DFT results

formula; symmetry; case; method; result; experiment
orthorhombic CaGeF6; Pna21; -; DD-r2SCANH with spin-orbit coupling; calculated band gap 12.77 eV; -
orthorhombic Mn3Fe2SiO8; Imm2; -; r2SCAN+U; magnetic moment 0.36 μB per atom; -
orthorhombic BaEuMg2Ag2 intermetallic; Pmn21; -; DFT (PBE); volume 28.8 Å³ per atom; -
rhombohedral gallium chromium oxide (GaCr3O6); R3; -; DFT (PBE); magnetic moment 0.30 μB per atom; -
WC-type chromium monocarbide; -; NM calculation; DFT (PBE); "shear modulus 245 GPa; Young's modulus 595 GPa"; -
tetragonal Fe2Pt intermetallic; I41/amd; -; r2SCAN meta-GGA; "density 12.69 g/cm³; energy above competing phases 34 meV/atom; cohesive energy 5.22 eV/atom; states at Fermi level 0.64 per eV per atom"; -
hexagonal Zr2TiMo3 intermetallic; P63/mmc; -; DFT (PBE); formation energy -0.13 eV per atom; -
tetragonal cesium silver copper chloride (Cs2AgCuCl6); I4/mmm; -; HSE06 hybrid DFT; volume 29.5 Å³ per atom; -
tetragonal barium cadmium bismuth antimonide (BaCdBiSb); I4/mmm; -; r2SCAN meta-GGA; bulk modulus 36 GPa; -
monoclinic Cu2MnSiSe4; Pc; -; r2SCAN+rVV10; magnetic moment 0.00 μB per atom; -
orthorhombic Na2Ca2(CO3)3; Amm2; -; HSE06 hybrid DFT; volume 12.2 Å³ per atom; volume 12.26 Å³/atom (293 K, diffraction)
orthorhombic lithium rhodium boride (Li7Rh7B4); Cmmm; -; a learned potential, harmonic, on a structure that the potential relaxed and DFT didn't; "lowest optical phonon at Γ (negative if imaginary) by a learned potential 74 cm⁻¹; highest phonon at Γ without the LO shift by a learned potential 638 cm⁻¹; lowest phonon among the waves that double the cell (negative if imaginary) by a learned potential -16 cm⁻¹; most imaginary phonon (negative, or 0 if there is none) by a learned potential -16 cm⁻¹; top of the phonon spectrum by a learned potential 676 cm⁻¹"; -